- Ba1 Si1 Zn3 [R3m]: r²SCAN+SOC density of states within about 0.2 eV of the Fermi level 0.441 states/eV per atom
- 2H-gallium arsenide, (11-20) biaxial strain, ε = +1.5%: hybrid DFT (HSE06) lattice constant a 4.045 Å, lattice constant c 6.698 Å, density 5.119 g/cm³, mean distance to the nearest neighbour 2.468 Å, shortest distance from As to its first shell of neighbours 2.468 Å, longest distance from As to its first shell of neighbours 2.498 Å [measured: unstrained GaAs (P63mc): a = 3.989, c = 6.564 Å (powder); unstrained GaAs (cubic, F-43m): density 5.318 g/cm³ (300 K)]
- Cd1 S2 Se1 Zn2 [Imm2]: DFT (r2SCAN) lowest optical phonon at the zone centre (negative if imaginary) 54.05 cm⁻¹, mean lattice thermal conductivity at 300 K 8.877 W/(m K), mean lattice thermal conductivity at 300 K with a single isotope of each element 9.188 W/(m K)
- Ag4 Rh1 [I4/m], -1.2% uniaxial deformation along [001]: DFT (r2SCAN) lattice constant a 6.394 Å, lattice constant c 4.021 Å, density 10.79 g/cm³, mean distance to the nearest neighbour 2.833 Å, shortest distance from Rh to its first shell of neighbours 2.843 Å, longest distance from Rh to its first shell of neighbours 2.858 Å
- PbTe2 [I4/mcm]: MACE-MPA-0 (machine-learned potential) volume 34.5 Å³ per atom
- ordered VGe0.75Sn0.25 [R3m]: DFT (r2SCAN) density 6.192 g/cm³, mean distance to the nearest neighbour 2.498 Å, lattice constant a 4.281 Å, lattice constant c 27.39 Å, mean distance from the V site to its 4 nearest neighbours 2.511 Å
- ordered Ge0.5Si4.5C [Pmm2], +1.6% uniaxial deformation along [100]: DFT (r2SCAN) lattice constant a 3.661 Å, lattice constant b 3.597 Å, lattice constant c 15.21 Å, density 2.897 g/cm³, mean distance to the nearest neighbour 2.193 Å, shortest distance from C to its first shell of neighbours 2.012 Å
- ordered Mg0.25Cd0.25Zn0.5S [I-4]: DFT (PBEsol) calculated band gap 2.02 eV